Within hybrid DFT (HSE06), AlB2-type BaGa2 (P6/mmm) is found to have a theoretical electronic band gap of 0.00 eV.
Within r2SCAN+rVV10, Ir<sub>7</sub>In (#225) is found to have a mean atomic volume of 14.6 A^3/atom.
BaPb<sub>2</sub>F<sub>6</sub> (#71) (at 5 gigapascals) was studied in r2SCAN0, where its theoretical direct gap E<sub>g</sub>,dir equals 7.259 eV.
CrB-type VB (Cmcm) (+1.2% biaxial strain in the (100) plane) was studied in optB88-vdW, where its mean atomic volume equals 9.3 A^3/atom. Measurements on unstrained VB (Cmcm) find a volume of 9.16 Å³/atom (295 K, diffraction).
Within DFT (PBEsol), PbGe<sub>5</sub>Si<sub>2</sub> (#25) is found to have a mean atomic volume of 23.9 A^3/atom.
Within DFT (PBEsol), Na<sub>2</sub>CdSnO<sub>4</sub> (#82) is found to have a mean atomic volume of 15.9 A^3/atom.
Within DFT (PBEsol), YAlGa (#187) (in the YAlSi lattice) is found to have a DOS near E<sub>F</sub> (about ±0.2 eV) of 0.512 states/eV per atom, an average Fermi velocity of 5.374 10⁵ m/s, a direction-averaged ω<sub>p</sub> of 4.665 eV, an intraband plasma energy for polarisation parallel to the basal plane of 4.904 eV, an intraband plasma energy for polarisation parallel to the c axis of 4.147 eV and a bulk resistivity × MFP, directional mean of 13.78 10⁻¹⁶ Ω m².
In6AlN6Sb (R3m) was studied in MACE-MPA-0 (machine-learned potential), where its compression modulus equals 56 GPa.